Compound & Space group & Functional & Remark & Mean atomic volume [A^3/atom] & experimental value \\
\hline
Si$_{8}$GeCSn$_{6}$ & No. 8 & AM05 & - & 24 & - \\
HfWN$_{2}$ (hafnium tungsten nitride) & No. 174 & MACE-MPA-0 (machine-learned potential) & - & 12 & - \\
CoRu3 & Pm-3m & PET-OMat-S (machine-learned potential) & - & 13 & - \\
NaCl-type thallium monobromide & - & MACE-MPA-0 (machine-learned potential) & - & 39 & TlBr (Pm-3m): volume = 31.52 Å³/atom (diffraction) \\
Al$_{4}$Sb$_{3}$As & No. 215 & PET-OMAD-S (machine-learned potential) & - & 27 & - \\
Cd$_{2}$Zn$_{2}$SeS$_{3}$ & No. 42 & Stillinger-Weber (force field) & - & 23 & - \\
TaMoS$_{4}$ (tantalum molybdenum sulfide) & No. 12 & PBE+D3(BJ) & - & 18 & - \\
Mg4SnGeSi2N8 & P1 & DFT-LDA & - & 12 & - \\
W2Mo & I4/mmm & DFT (PBEsol) & - & 16 & - \\
orthorhombic MnP & Pnma & DFT (PBE) & - & 12 & volume = 12.34 Å³/atom (diffraction) \\
MgHfTiO5 & C2/m & SevenNet-l3i5+D3(BJ) (machine-learned potential) & - & 12 & - \\
Al$_{4}$AsPBi$_{2}$ & No. 6 & DFT-LDA & - & 26 & - \\
InAl$_{4}$P$_{5}$ (indium aluminum phosphide) & No. 160 & DFT (PBEsol) & - & 21 & - \\
dinickel boride & No. 140 & DFT (PBE) & - & 9 & volume = 8.82 Å³/atom (diffraction) \\
HfTiSiGe & No. 47 & DFT (PBEsol) & - & 16 & - \\
w-aluminium nitride & - & MACE-MPA-0 (machine-learned potential) & - & 11 & volume = 10.43 Å³/atom (diffraction) \\
2H-stannic sulfide & - & PBE+D3(BJ) & - & 22 & - \\
Fe-Pt-Ni compound Fe$_{2}$PtNi & No. 47 & PET-OMat-S (machine-learned potential) & - & 13 & - \\
VNbO4 & F222 & DFT (PBEsol) & - & 12 & - \\
HfZrSe$_{4}$ (hafnium zirconium selenide) & No. 10 & DFT-LDA & - & 23 & - \\
rhombohedral diantimony triselenide & - & DFT-LDA & - & 26 & Sb2Se3 (Pnma): volume = 26.92 Å³/atom (diffraction) \\
InAlP$_{2}$ (indium aluminum phosphide) & No. 8 & MACE-MPA-0 (machine-learned potential) & - & 24 & - \\
Ga4Te2SeS & Cm & rev-vdW-DF2 & - & 27 & - \\
ilmenite-type zinc tin trioxide & No. 148 & DFT (PBE) & - & 12 & - \\
orthorhombic dinickel germanide & - & PET-OMat-S (machine-learned potential) & - & 12 & - \\
BeSnAs$_{2}$ (beryllium tin arsenide) & No. 160 & DFT-LDA & - & 22 & - \\
CsAuI$_{2}$Cl & No. 139 & DFT (PBEsol) & - & 37 & - \\
CdZnS2 & R3m & PET-OMAD-S (machine-learned potential) & - & 22 & - \\
Sn$_{2}$Ge$_{2}$Se$_{2}$STe & No. 6 & DFT-LDA & - & 24 & - \\
Pb4SeS3 & Pm-3m & DFT (PBE) & - & 28 & - \\
W$_{3}$Ta$_{2}$MoB$_{2}$P$_{2}$ & No. 6 & PET-OMAD-S (machine-learned potential) & doubtful: it relaxed to a cell whose proportions differ from the given one's by over 8% & 13 & - \\
La$_{2}$BC$_{3}$ & No. 38 & SevenNet-0 (machine-learned potential) & - & 18 & - \\